First-principles data

rubidium fluoride (RbF) (space group Pm-3m) by GW (G₀W₀@PBE) → calculated smallest valence-to-conduction band gap at the same k-point 9.181 eV [experiment: RbF (rock salt, Fm-3m): band gap 10.3 eV (mostly low-temperature values)]
TaNbCN (space group Cm), at a pressure of 4.5 GPa by DFT (PBE) → lattice parameter along the a axis 7.708 Å, unit-cell edge length b 2.990 Å, c-axis lattice parameter 5.177 Å, mass density 11.24 g/cm^3, mean NN distance 2.223 Å, d<sub>min</sub>(Nb–first shell) 2.225 Å
Os<sub>2</sub>BSb (space group P2<sub>1</sub>) by SevenNet-l3i5 (machine-learned potential) (remark: doubtful: it relaxed to a cell whose proportions differ from the given one's by over 8%) → lowest zone-centre optic mode frequency (negative when imaginary) 51.92 1/cm
Sr<sub>2</sub>ScNbO<sub>6</sub> (space group Amm2), (010)-plane biaxial strain: +1.5% by MACE-MPA-0 (machine-learned potential) → average volume per atom 14.2 Å³/atom
ceria (cerium dioxide) (space group Fm-3m), uniaxial [110] strain of +2% by PET-OMat-S (machine-learned potential) → total energy per atom referenced to zero strain 2.472 meV atom⁻¹, tension-positive uniaxial stress 2.849 GPa
CoAg2Ni (space group Pmm2), at 12 GPa by SCAN → near-Fermi-level density of states (DOS, window half-width ≈ 0.2 eV) 0.659 states/eV per atom, spin polarization around the Fermi energy -53.66 %, maximum atom-resolved spin moment 2.019 μB
zinc blende manganese mononitride, (110)-plane biaxial strain: +2% by DFT (PBEsol) → average volume per atom 9.3 Å³/atom
gallium selenide (GaSe), ultrathin sheet by PBE+D3(BJ) → CBM depth below vacuum 3.80 eV
Li<sub>4</sub>Ag<sub>3</sub>VO<sub>6</sub> (space group R3) by DFT (r2SCAN) → maximum atom-resolved spin moment 0.000 μB
zinc blende gallium nitride (space group F-43m), (001)-plane biaxial strain: +1.2% by DFT (PBEsol) → total energy per atom referenced to zero strain 2.498 meV atom⁻¹, mean in-plane stress (negative in compression) 2.979 GPa
GaIn<sub>6</sub>P<sub>7</sub> (space group R3m), (0001)-plane biaxial strain: -2.4% by PET-OMat-S (machine-learned potential) → total energy per atom referenced to zero strain 12.39 meV atom⁻¹, mean in-plane stress (negative in compression) -3.356 GPa
SnSi<sub>2</sub>CGe<sub>2</sub> (space group P3m1) by optB88-vdW (remark: doubtful) → near-Fermi-level density of states (DOS, window half-width ≈ 0.4 eV) 0.119 states/eV per atom
ordered Ga<sub>0.8</sub>Al<sub>0.2</sub>Bi (space group I-4) by DFT (PBEsol) → average volume per atom 31.8 Å³/atom
hexagonal boron nitride, initially P63/mmc by vdW-DF-C09 → average volume per atom 8.6 Å³/atom [experiment: volume 9.04 Å³/atom (diffraction)]
Nb2MoO6 (space group P42/mnm), -2.25% uniaxial strain along [001] by PET-OMat-S (machine-learned potential) (remark: doubtful: it relaxed to a cell whose proportions differ from the given one's by over 8%) → average volume per atom 12.4 Å³/atom
scandium oxyfluoride (ScOF) (space group R-3m) by DFT (PBEsol) → average volume per atom 10.7 Å³/atom [experiment: ScOF (P21/c): volume 11.46 Å³/atom (diffraction)]